KO in Cmce (-0.75% uniaxial strain along [100]) was studied in LDA, where its mean atomic volume equals 17.3 A^3/atom. When unstrained KO (Cmce) is measured, the volume is 19.10 Å³/atom (diffraction).

Within LDA+U, Cm$_{3}$CdO$_{4}$ in R$\bar{3}$m is found to have a mean atomic volume of 14.6 A^3/atom.

Co1 Fe2 Ni3 Pt2 in Pmmm (pressure: 4 GPa) was studied in r2SCAN, where its mean atomic volume equals 12.1 A^3/atom.

RuAl2 in Fddd (+2% biaxial strain in the (001) plane) was studied in PET-OMAD-S (machine-learned potential), where its mean atomic volume equals 14.1 A^3/atom.

Within PBEsol, Ir1 O6 Rh1 Sr1 in P$\bar{3}$1m (remark: doubtful) is found to have a mean atomic volume of 13.6 A^3/atom.

Cu1 Pb1 Y1 in P6$_{3}$/mmc was studied in r2SCAN, where its mean atomic volume equals 22.6 A^3/atom.

Ge2 Ru1 Zr2 in P4/mbm (+0.5% strain applied along the [110] axis) was studied in MACE-MPA-0 (machine-learned potential) (remark: doubtful: it relaxed to a cell whose proportions differ from the given one's by over 8%), where its mean atomic volume equals 17.5 A^3/atom.

Cu2 H4 Rb1 Tl1 in F$\bar{4}$3m was studied in HSE06, where its mean atomic volume equals 14.5 A^3/atom.

Co3 Mo3 Nb1 in P$\bar{6}$m2 (-2.25% strain applied along the [11$\bar{2}$0] axis) was studied in r2SCAN, where its mean atomic volume equals 13.3 A^3/atom.

B1 Br1 O3 Pb2 in P321 was studied in AM05, where its mean atomic volume equals 21.1 A^3/atom.

Within PBEsol, Sn2BiAsSe2S3 in Cm is found to have a mean atomic volume of 25.2 A^3/atom.

Cs1 Na2 Rb1 S1 Se1 in C2 was studied in r2SCAN, where its mean atomic volume equals 30.7 A^3/atom.

O12 Ti3 Y4 in R$\bar{3}$ was studied in MACE-MPA-0 (machine-learned potential), where its mean atomic volume equals 11.6 A^3/atom.

Within LDA, elemental selenium in R$\bar{3}$m (pressure: 2 GPa) is found to have a mean atomic volume of 22.1 A^3/atom. Experimentally, Se (P21/c) at ambient pressure has a volume of 30.28 Å³/atom (diffraction).

Fe3 Ni1 in Cmmm was studied in EAM (force field), where its mean atomic volume equals 11.7 A^3/atom.

Within HSE06, Sc8Te3Se9 in C2 (+3% biaxial strain in the (010) plane) is found to have a mean atomic volume of 26.7 A^3/atom.

Cd1 Mg3 N2 O1 in P4/mmm was studied in r2SCAN, where its mean atomic volume equals 11.8 A^3/atom.

Mg1 O4 Sn3 in P4mm (pressure: 0.5 GPa) was studied in r2SCAN+D3(BJ), where its mean atomic volume equals 17.0 A^3/atom.

Within PBEsol, ordered Sn$_{0.2}$Si$_{0.8}$C in Cm is found to have a mean atomic volume of 11.3 A^3/atom.

Cr8 Ir1 in I4/mmm was studied in r2SCAN, where its mean atomic volume equals 11.7 A^3/atom.

Ca1 O8 Zn7 in P3m1 was studied in r2SCAN, where its mean atomic volume equals 12.5 A^3/atom.

Within rVV10, C$_{56}$H$_{62}$Ge$_{2}$ in P$\bar{1}$ is found to have a mean atomic volume of 9.1 A^3/atom.

Within rVV10, C$_{5}$H$_{8}$F$_{4}$N$_{2}$O in C2/c (pressure: 1.5 GPa) is found to have a mean atomic volume of 8.1 A^3/atom. Experimentally, C5H8F4N2O (C2/c) at ambient pressure has a volume of 9.04 Å³/atom (93 K, diffraction).

silver tetrachloroaurate in C2/m (+3% strain applied along the [001] axis) was studied in rev-vdW-DF2, where its mean atomic volume equals 26.6 A^3/atom. Experiment gives unstrained AgAuCl4 (C2/c) a volume of 24.88 Å³/atom (diffraction).